DFT results

Within PBEsol, ScCu4In in F-43m (+1.6% uniaxial strain along [001]) is found to have a volume of 14.2 Å³ per atom.
Within PBEsol, AlGa<sub>2</sub>Ir<sub>3</sub> in P4/mmm (remark: without LO-TO splitting) is found to have a highest zone-center phonon of 376 cm⁻¹.
CuMo<sub>2</sub>Rh in P4/mmm (on the lattice of Mo2IrRh) was studied in r²SCAN, where its mean distance to the nearest neighbour equals 2.741 Å and its mean distance from the Cu site to its 12 nearest neighbours equals 2.744 Å.
CaF<sub>6</sub>Re in R-3 (+2% biaxial strain in the (11-20) plane) was studied in LDA, where its largest spin moment on one atom equals 2.436 μB.
Within PBEsol, As<sub>2</sub>GaIn<sub>5</sub>Sb<sub>4</sub> in C2 (remark: without LO-TO splitting) is found to have a highest zone-center phonon of 214 cm⁻¹.
Be<sub>4</sub>MgSe<sub>4</sub>Te in Imm2 was studied in HISS, where its theoretical band gap equals 2.31 eV.
Within r²SCAN, L12 Cu3Al in Pm-3m is found to have a lattice constant a of 3.644 Å, a density of 7.467 g/cm³ and a mean distance to the nearest neighbour of 2.577 Å.
ordered GaAs<sub>0.8</sub>Sb<sub>0.2</sub> in R3m was studied in GFN1-xTB (tight binding), where its volume equals 25.1 Å³ per atom.
Ti<sub>4</sub>W in I4/m was studied in EAM (force field), where its bulk modulus equals 148 GPa.
Br<sub>2</sub>CaClSbSr<sub>2</sub> in P4/mmm was studied in PBEsol+D3, where its elastic Debye temperature equals 232.2 K.
Ba<sub>2</sub>MgSe<sub>3</sub> in Immm was studied in revM06, where its theoretical smallest direct gap equals 4.348 eV and its median energy of the optical transitions equals 8.065 eV.
Within r²SCAN, Co<sub>2</sub>MgSi<sub>2</sub>Sr in P-3m1 is found to have a formation energy of -0.35 eV per atom.
Within r²SCAN, Ruddlesden-Popper strontium orthotitanate is found to have a lowest optical phonon at the zone centre (negative if imaginary) of 118.2 cm⁻¹, a mean lattice thermal conductivity at 300 K of 6.593 W/(m K), a lattice thermal conductivity across the c axis at 300 K of 7.147 W/(m K), a lattice thermal conductivity along the c axis at 300 K of 5.486 W/(m K) and a mean lattice thermal conductivity at 300 K with a single isotope of each element of 6.620 W/(m K). In experiments on Sr2TiO4 (I4/mmm), the thermal conductivity is 2.9 W/(m K) (film, 200 nm, along c, 295 K, time-domain thermoreflectance).
Within PBEsol, As<sub>3</sub>Cd<sub>3</sub>HgPSb<sub>4</sub> in R3m is found to have a volume of 24.0 Å³ per atom.
Within HSE06, CrV<sub>5</sub> in P4/mmm is found to have a density of states within about 0.2 eV of the Fermi level of 1.084 states/eV per atom.
Within r²SCAN, titanite-type AlCaFO<sub>4</sub>Si is found to have a mean distance from Ca to its 7 nearest neighbours of 2.404 Å.
CuPPd in P4/nmm was studied in mBEEF, where its density of states within about 0.2 eV of the Fermi level equals 0.517 states/eV per atom.
Within optB88-vdW, D03 Fe<sub>3</sub>Ge (+1.2% uniaxial strain along [111]) is found to have a density of states within about 0.2 eV of the Fermi level of 0.803 states/eV per atom, a mean Fermi velocity of 2.657 10⁵ m/s, a spin polarisation near the Fermi level of -22.60 %, a largest spin moment on one atom of 2.531 μB, an energy relative to the unstrained cell of 1.516 meV/atom and a uniaxial stress, positive in tension of 3.406 GPa. When unstrained Fe3Ge (Pm-3m) is measured, the ordered moment is 2.2 μB (for Fe, by magnetisation measurements).
Within r²SCAN, Rh3CuAl4 in P4/mmm is found to have a lattice constant a of 2.962 Å, a lattice constant c of 11.98 Å, a density of 7.588 g/cm³ and a mean distance to the nearest neighbour of 2.572 Å.
InAl3P2As2 in Cm was studied in MACE-MPA-0 (machine-learned potential), where its volume equals 23.3 Å³ per atom.
AsCo<sub>2</sub>S<sub>2</sub>Sb in P2<sub>1</sub> was studied in r²SCAN, where its volume equals 15.5 Å³ per atom.
Within r²SCAN, VCrIr3Mn3 in P-6m2 (+2% uniaxial strain along [11-20]) is found to have a density of states within about 0.2 eV of the Fermi level of 1.294 states/eV per atom, an energy relative to the unstrained cell of 5.497 meV/atom and a uniaxial stress, positive in tension of 6.552 GPa.
AuAlS2 in P3m1 was studied in LMBJ, where its electron effective mass equals 0.23 electron masses.
8H-silicon carbide in P6<sub>3</sub>mc was studied in PBEsol, where its lowest optical phonon at the zone centre (negative if imaginary) equals 109.3 cm⁻¹.
S<sub>2</sub>Se<sub>4</sub>Sn<sub>2</sub>Zr in C2/m (at 2 GPa) was studied in r2SCAN+D3(BJ), where its lattice constant a equals 13.67 Å, its lattice constant b equals 3.726 Å, its lattice constant c equals 8.622 Å, its density equals 5.501 g/cm³, its mean distance to the nearest neighbour equals 2.625 Å and its shortest distance from Zr to its first shell of neighbours equals 2.678 Å.
Within r²SCAN, Cd<sub>2</sub>MgO<sub>5</sub>Zn<sub>2</sub> in R3m is found to have a volume of 13.5 Å³ per atom.
Within r2SCANh, Hg<sub>2</sub>MgS<sub>6</sub>Zn<sub>3</sub> in P3m1 is found to have a volume of 22.1 Å³ per atom.
Within HSE06, MgSi in P21/m is found to have a density of states within about 0.2 eV of the Fermi level of 0.159 states/eV per atom and a mean Fermi velocity of 7.446 10⁵ m/s.
Ge<sub>4</sub>PdPt in P4/mmm (on the lattice of PtPdSn4) was studied in AM05, where its density of states within about 0.2 eV of the Fermi level equals 0.555 states/eV per atom.
HfGa7 in Fm-3m was studied in PBEsol, where its formation energy equals -0.16 eV per atom.
Within PET-OMat-S (machine-learned potential), Cu<sub>2</sub>S<sub>2</sub>SeSn in Cmc2<sub>1</sub> (remark: without LO-TO splitting) is found to have a highest zone-center phonon of 321 cm⁻¹.
Within r2SCAN+D3(BJ), AlBrI<sub>2</sub> in P-1 is found to have a theoretical smallest direct gap of 3.550 eV.